Calculations on V in Im-3m (at 1.5 GPa) with WC yield a density of states N(E) averaged over approximately E_F ± 0.2 eV of 1.696 states/eV per atom and a ⟨v_F⟩ of 4.124 10⁵ m/s.

With PBEsol, we obtain for the sodium lithium niobium oxide NaLiNb₂O₆ in R3, No. 146 (-2.4% strain applied along the [0001] axis) a hole effective mass (harmonic mean over directions) of 2.573 m₀, an E(ε) − E(0) of 3.759 meV atom⁻¹ and a tension-positive uniaxial stress of -4.287 GPa.

With PBEsol, we obtain for rock-salt BP a mean atomic volume of 9.9 Å³ per atom. Experiment gives BP (F-43m) a volume of 11.68 Å³/atom (diffraction).

Calculations on Ga2AlP3 in P-3m1 with LDA yield a density of states N(E) averaged over approximately E_F ± 0.2 eV of 0.472 states/eV per atom.

With GFN1-xTB (tight binding), we obtain for GeSi₅N₈ in Pm, No. 6 ((001) in-plane biaxial strain of +1.5%) a hole effective mass (harmonic mean over directions) of 1.808 m₀, an E(ε) − E(0) of 5.168 meV atom⁻¹ and a ⟨σ_∥⟩ (tension positive) of 4.687 GPa.

Calculations on the Mn-Al compound MnAl in Pm-3m, No. 221 (in the MnRh lattice) with PBE yield a net magnetic moment μ of 0.94 Bohr magnetons per atom.

Calculations on the Li-Co-Sn compound Li₆CoSn₂ in P-62m, No. 189 (in the Li₆CoBi₂ lattice) with PBEsol yield a theoretical VBM–CBM gap of 0.00 eV.

Calculations on the indium gallium aluminum phosphide InGaAlP₃ in P3m1, No. 156 ((0001) in-plane biaxial strain of +2%) with PBEsol yield a hole effective mass (harmonic mean over directions) of 0.213 m₀, an E(ε) − E(0) of 8.603 meV atom⁻¹ and a ⟨σ_∥⟩ (tension positive) of 3.115 GPa.

With LDA, we obtain for the strontium lanthanum hafnium oxide SrLa₂HfO₆ in P2₁/c, No. 14 (+3.6% [001]/[010] shear strain) a theoretical direct band gap of 4.480 eV.

Calculations on potarite (PdHg) in P4/mmm, No. 123 with PBEsol yield a mean atomic volume of 17.1 Å³ per atom. In the lab, it shows a volume of 16.95 Å³/atom (diffraction).

With PBEsol, we obtain for the gallium aluminum nitride Ga₃AlN₄ in P-43m, No. 215 (+1% [111] uniaxial strain, lateral dimensions fixed) a lowest Γ-point phonon frequency excluding acoustic modes (imaginary reported as negative) of 188.5 cm-1, a ⟨ε_∞⟩ of 5.562, a zero-frequency electronic refractive index (directional average) of 2.358 and a signed birefringence (n_ε − n_ω) of 0.014.

Calculations on CoPt2NiAl4 in Pm with PBE yield a heat of formation of -0.68 eV/atom.

With r2SCAN+rVV10, we obtain for an ultrathin sheet of Ge₂SSe (isotropic in-plane strain of +1%) an electron affinity of 3.29 eV.

With rev-vdW-DF2, we obtain for the copper cadmium lead oxide Cu₂CdPbO₄ in P4mm, No. 99 a net magnetic moment μ of 0.02 Bohr magnetons per atom.

With PBEsol, we obtain for the cesium copper titanium nitride CsCuTiN₂ in P-4m2, No. 115 a mean atomic volume of 17.2 Å³ per atom.

With PBE+D3(BJ), we obtain for a sheet of InSbTe3 (+1.6% biaxial strain in its plane) (remark: doubtful) an electron affinity of 4.93 eV.